Calculations on Co5Ge2Si3 (P4/mmm) (at 6 GPa) with DFT (PBEsol) yield a magnetization M of 0.25 μB/atom.

Calculations on pyrochlore Y₂Mn₂O₇ (-2.25% [001] uniaxial strain) with PET-OMat-S+D3(BJ) (machine-learned potential) yield a cell volume per atom of 11.1 Å3/atom. As measured, unstrained Y2Mn2O7 (Fd-3m) has a volume of 11.03 Å³/atom (diffraction).

Calculations on a sheet of SnO with r2SCAN meta-GGA yield a calculated bandgap energy of 3.38 eV.

With MACE-MPA-0 (machine-learned potential), we obtain for KF (potassium fluoride) (Fm-3m, cubic) (under biaxial strain of +3.6% in the (111) plane, other dimensions fixed) a strain energy of 10.58 meV per atom and an average of the two in-plane principal stresses (tension taken as positive) of 2.200 GPa.